When vanadium-site tin in VMnCuO4 (Cmcm) (1 in every 4 substituted) is calculated with DFT-r2SCAN (remark: not the ground state), the lattice constant a is 5.813 Å, the lattice constant b is 8.712 Å, the lattice constant c is 6.443 Å, the mean distance from the doped site to its 4 nearest neighbours is 1.959 Å and the change in volume per atom is 1.947 %.
We ran DFT-PBEsol on oxygen-site sulfur in lead dioxide (Pnnm) (1 in every 16 substituted) and found that its lattice constant a is 5.017 Å, its lattice constant b is 5.127 Å, its lattice constant c is 3.435 Å, its mean distance from the doped site to its 3 nearest neighbours is 2.532 Å and its change in volume per atom is 3.807 %.
We ran DFT-r2SCAN on Bi substituting for Te (next to 1 Cd and 3 Hg) in Cd2HgZnTe4 (R3m) (1 in 16) and found that its lattice constant a is 4.541 Å, its lattice constant c is 45.25 Å, its mean distance from the doped site to its 4 nearest neighbours is 2.830 Å and its change in volume per atom is 0.200 %.
In experiments on V2ZnO4 (I41/amd), a = 5.953, c = 8.374 Å (1.8 K, neutron powder diffraction). When V2ZnO4 (I4_1/amd) is calculated with DFT-PBEsol, the lattice constant a is 5.840 Å and the lattice constant c is 8.378 Å.
When Fe4Pt3Ni2 (C2/m) is calculated with DFT-PBEsol, the lattice constant a is 8.313 Å, the lattice constant b is 3.667 Å, the lattice constant c is 7.823 Å, the density is 13.63 g/cm³, the mean distance to the nearest neighbour is 2.553 Å and the β of the conventional cell is 108.9 °.
We ran DFT-r2SCAN on vanadium-site iron in V2CsS2O (P4/mmm) (1 in every 8 substituted) and found that its lattice constant a is 3.966 Å, its lattice constant c is 7.591 Å, its mean distance from the doped site to its 2 nearest neighbours is 2.011 Å and its change in volume per atom is 0.086 %.
We ran DFT-r2SCAN on Al substituting for Sn in Cu2CdSnS3Se (Cm) (1 in 4) and found that its lattice constant a is 7.942 Å, its lattice constant b is 7.917 Å, its lattice constant c is 6.758 Å, its mean distance from the doped site to its 4 nearest neighbours is 2.307 Å and its change in volume per atom is -1.819 %.
Experiment gives CaWO4 (I41/a) a = 5.243, c = 11.376 Å (scheelite, single crystal, single-crystal X-ray diffraction). When calcium tungstate (I4_1/a) is calculated with DFT-r2SCAN, the lattice constant a is 5.243 Å and the lattice constant c is 11.34 Å.
As measured, Au (P63/mmc) has a = 2.9, c = 4.88 Å (diffraction). We ran DFT-r2SCAN on 2H-gold (remark: doubtful: the k-mesh, or the interpolation on it, may be too coarse) and found that its lattice constant a is 2.884 Å and its lattice constant c is 4.901 Å.
We ran DFT-r2SCAN on platinum-site gold (8-fold site) in Ga6Pt4La (P-6m2) (1 in every 12 substituted) and found that its lattice constant a is 7.406 Å, its lattice constant c is 4.042 Å, its mean distance from the doped site to its 8 nearest neighbours is 2.750 Å and its change in volume per atom is 0.694 %.
When palladium-site gallium in PdCs2Te2 (Pbam) (1 in every 8 substituted) is calculated with DFT-r2SCAN, the lattice constant a is 7.070 Å, the lattice constant b is 13.48 Å, the lattice constant c is 4.085 Å, the mean distance from the doped site to its 4 nearest neighbours is 2.715 Å and the change in volume per atom is 1.039 %.
We ran DFT-r2SCAN on titanium-site magnesium (13-fold site) in Ir2FeTi3 (P4/mmm) (doped with 8.33% magnesium) and found that its lattice constant a is 2.951 Å, its lattice constant c is 9.744 Å, its mean distance from the doped site to its 13 nearest neighbours is 2.761 Å and its change in volume per atom is -0.240 %.
When Sn3CuNi3 (Cm) is calculated with DFT-r2SCAN, the lattice constant a is 12.10 Å, the lattice constant b is 4.075 Å, the lattice constant c is 4.934 Å, the density is 8.668 g/cm³, the mean distance to the nearest neighbour is 2.476 Å and the β of the conventional cell is 110.2 °.
We ran DFT-r2SCAN on molybdenum-site manganese in majindeite (Mo3Mg2O8) (1 in every 6 substituted) (remark: doubtful: this method may have relaxed the cell to another structure than the given one) and found that its lattice constant a is 5.758 Å, its lattice constant c is 10.16 Å, its mean distance from the doped site to its 6 nearest neighbours is 1.944 Å and its change in volume per atom is -1.778 %.
We ran DFT-r2SCAN on selenium-site sulfur in PtHf6Se2 (P31m) (1 in every 12 substituted) and found that its lattice constant a is 7.445 Å, its lattice constant c is 3.634 Å, its mean distance from the doped site to its 9 nearest neighbours is 2.805 Å and its change in volume per atom is -0.426 %.
We ran DFT-r2SCAN on zinc-site silver in Zn2Au3Pd7 (Fmmm) (1 in every 6 substituted) and found that its lattice constant a is 5.665 Å, its lattice constant b is 7.695 Å, its lattice constant c is 16.96 Å, its mean distance from the doped site to its 12 nearest neighbours is 2.826 Å and its change in volume per atom is 0.627 %.
We ran DFT-r2SCAN on iron-site rhenium (8-fold site) in Al2Fe3Si3 (P-1) (1 in every 18 substituted) and found that its lattice constant a is 4.589 Å, its lattice constant b is 6.281 Å, its lattice constant c is 7.419 Å, its mean distance from the doped site to its 8 nearest neighbours is 2.500 Å and its change in volume per atom is 1.306 %.
We ran DFT-r2SCAN on gallium-site aluminum in GaPdZr2 (P4/mmm) (doped with 25% aluminum) and found that its lattice constant a is 3.054 Å, its lattice constant c is 7.890 Å, its mean distance from the doped site to its 12 nearest neighbours is 2.982 Å and its change in volume per atom is 0.329 %.
When titanium-site lanthanum in B2 RuTi (Pm-3m) (doped with 25% lanthanum) is calculated with DFT-r2SCAN, the lattice constant a is 3.193 Å, the mean distance from the doped site to its 8 nearest neighbours is 2.766 Å and the change in volume per atom is 12.93 %.
We ran DFT-r2SCAN on Pt substituting for Ru in La3Ru (Pnma) (1 in 8) and found that its lattice constant a is 7.303 Å, its lattice constant b is 10.07 Å, its lattice constant c is 6.809 Å, its mean distance from the doped site to its 6 nearest neighbours is 3.019 Å and its change in volume per atom is 0.343 %.
We ran DFT-r2SCAN on CdPb3SSe3 (P1) and found that its lattice constant a is 4.254 Å, its lattice constant b is 7.334 Å and its lattice constant c is 7.385 Å.
Experimentally, PdZrSi (Pnma) has a = 6.59, b = 3.89, c = 7.57 Å (quoted from experiment, on the paper's own axes). When PdZrSi (Pnma) is calculated with DFT-r2SCAN, the lattice constant a is 6.635 Å, the lattice constant b is 3.900 Å and the lattice constant c is 7.612 Å.
When CuPdHfSi2 (I-4m2) is calculated with DFT-r2SCAN, the lattice constant a is 3.778 Å, the lattice constant c is 10.36 Å, the density is 9.086 g/cm³, the mean distance to the nearest neighbour is 2.442 Å and the shortest distance between two atoms is 2.267 Å.
We ran DFT-PBEsol on Bi2SbTe (R-3m) and found that its lattice constant a is 4.602 Å, its lattice constant c is 20.78 Å, its density is 8.723 g/cm³, its mean distance to the nearest neighbour is 3.154 Å and its shortest distance between two atoms is 3.135 Å.
We ran DFT-HSE06 on magnesium-site nickel in rock-salt magnesium selenide (1 in every 27 substituted) and found that its lattice constant a is 5.455 Å, its mean distance from the doped site to its 6 nearest neighbours is 2.649 Å and its change in volume per atom is -0.617 %.
When BaCaZn (C2/m) is calculated with DFT-r2SCAN, the lattice constant a is 16.56 Å, the lattice constant b is 4.543 Å, the lattice constant c is 6.423 Å, the density is 3.457 g/cm³, the mean distance to the nearest neighbour is 3.038 Å and the β of the conventional cell is 105.1 °.
We ran DFT-r2SCAN on Al substituting for Ag in chalcopyrite AgInS2 (I-42d) (1 in 8) and found that its lattice constant a is 5.921 Å, its lattice constant c is 11.28 Å, its mean distance from the doped site to its 4 nearest neighbours is 2.273 Å and its change in volume per atom is 0.381 %.
We ran DFT-r2SCAN on Mo5Nb3CN7 (Pm) and found that its lattice constant a is 4.993 Å, its lattice constant b is 2.891 Å and its lattice constant c is 11.47 Å.
When selenium-site tellurium in Ga2SSe2 (Imm2) (1 in every 18 substituted) is calculated with DFT-r2SCAN, the lattice constant a is 3.852 Å, the lattice constant b is 11.43 Å, the lattice constant c is 5.589 Å, the mean distance from the doped site to its 3 nearest neighbours is 2.613 Å and the change in volume per atom is 1.196 %.
We ran DFT-PBEsol on silicon-site selenium (site 4 of 4) in silica (C2) (doped with 12.5% selenium) and found that its lattice constant a is 7.725 Å, its lattice constant b is 11.25 Å, its lattice constant c is 4.880 Å, its mean distance from the doped site to its 4 nearest neighbours is 1.849 Å and its change in volume per atom is -2.909 %.
When Sn3Si5 (Pm) is calculated with DFT-PBEsol, the lattice constant a is 5.862 Å, the lattice constant b is 4.128 Å and the lattice constant c is 8.241 Å.
Experimentally, Pu2O3 (P-3m1) has a = 3.841, c = 5.958 Å (β, hexagonal). We ran DFT-PBEsol on Pu2O3 (P-3m1) and found that its lattice constant a is 3.723 Å and its lattice constant c is 5.834 Å.